Calculated properties

[HSE06+D3(BJ)] Cu2Sb2Se5 in C2/m, sheet, 1 layer: density of states within about 0.2 eV of the Fermi level = 0.424 states/eV per atom
[r2SCAN] AuCoIr2La6 in R3, Pd incorporated on the Au sublattice, 1 in 4: substitution energy = 0.0 eV
[HSE06] ordered Mg0.25Zn0.75O in I4/mmm: calculated smallest direct gap = 4.319 eV [expt.: Mg0.25Zn0.75O (alloy, P63mc): band gap = 3.83 eV (film, optical absorption)]
[HSE06] LaSc2NO2 in P-3m1: density of states within about 0.2 eV of the Fermi level = 0.128 states/eV per atom
[r2SCANh] K2ZnF4 in I4/mmm, O substituting for F (6-fold site), 1 in 20 (remark: doubtful): calculated widest gap near the Fermi level = 3.312 eV
[PET-OMat-S (machine-learned potential)] D03 GaFe3 in Fm-3m, vanadium incorporated on the Ga sublattice, 1 in 8: substitution energy = -0.1 eV
[PBEsol] La2FeCoCGe2 in Cm, (010) surface, 4.0 Å film: mean distance to the nearest neighbour = 2.141 Å, distance between the film's outermost nuclei = 2.746 Å, shortest distance between two atoms = 1.715 Å
[WC] V4Ga3Si5 in P1: density of states within about 0.4 eV of the Fermi level = 0.516 states/eV per atom
[r2SCAN] zinc monoxide (ZnO) in P3m1, neutral H in an interstitial position, 30-atom cell, O-rich: formation energy = 1.6 eV
[HSE06] iridium monosilicide (IrSi) in P2_1/c, (100) face, 8.4 Å film: work function = 5.1 eV [expt.: IrSi (Pnma): work function = 5.08 eV (photoemission in UHV)]
[SOGGA] HfRhCuZn in F-43m, (110) surface, 4.4 Å film: work function = 4.0 eV
[PBEsol] Ag5SF4 in I4/m: density of states within about 0.2 eV of the Fermi level = 0.454 states/eV per atom, elastic constant C11 = 97.46 GPa, elastic constant C12 = 61.25 GPa, elastic constant C13 = 55.85 GPa, elastic constant C33 = 111.0 GPa, elastic constant C44 = -1.53 GPa
[optB88-vdW] ordered Si0.5Sn0.5(100) slab in C2, 8.5 Å film, hydrogen-capped: electron affinity = 3.3 eV
[PBEsol] Pd3Ta(100) slab in Pmmn, 9.1 Å film: surface energy = 2.1 J/m2
[M11] Pb6S2SeTe3 in C2, neutral Se-on-S antisite defect (site 1 of 2), 36-atom cell: calculated widest gap near the Fermi level = 5.678 eV, calculated gap between filled and empty levels = 5.678 eV
[PBEsol] PbFCl-type BaFI(100) slab, 9.2 Å film: ionization potential = 5.2 eV